Calculated properties

We ran PET-MAD-S 1.6+D3(BJ) (machine-learned potential) on InGaNAs (space group P3m1) (+2% biaxial strain in the (0001) plane) and found that its V/N is 19 Å3/atom.
We ran MACE-MPA-0 (machine-learned potential) on alpha-GeTe and found that its V/N is 29 Å3/atom. As measured, GeTe (Fm-3m) has a volume of 26.81 Å³/atom (diffraction).